Computed values

With r2SCAN+rVV10, we obtain for FrAtCl2 in R-3m a V/N of 36.6 Å³/atom.

With r2SCAN+rVV10, we obtain for C11H13N2O2PS in P-1, #2 a V/N of 9.7 Å³/atom.

With r²SCAN, we obtain for ZrTi2Fe4As4 in Pm, #6 a V/N of 15.8 Å³/atom.

Calculations on NiRhF4 in P-1, #2 with r2SCAN+U yield a V/N of 11.6 Å³/atom.

With r2SCAN+U, we obtain for KU3O9 in Cmmm, #65 a V/N of 18.1 Å³/atom.

Calculations on Li2UNb3N6 in C2/m, #12 with r²SCAN yield a V/N of 10.9 Å³/atom.

Calculations on Nb2MoIr in P4/mmm, #123 with r²SCAN yield a V/N of 16.4 Å³/atom.

With r2SCAN+U, we obtain for Y5V2O12 in C2/m, #12 a V/N of 12.7 Å³/atom.

With r²SCAN, we obtain for BaCrN3 in P2_1/m, #11 a V/N of 15.0 Å³/atom.

With r²SCAN, we obtain for PdPtB in Pmn2_1, #31 a V/N of 12.9 Å³/atom.

Calculations on ScMn3Ge2 in P6_3/mmc, #194 with r²SCAN yield a V/N of 16.4 Å³/atom.

With r2SCAN+U, we obtain for BaHo2NiO5 in Immm, #71 a V/N of 13.5 Å³/atom. Measurements on it find a volume of 13.66 Å³/atom (diffraction).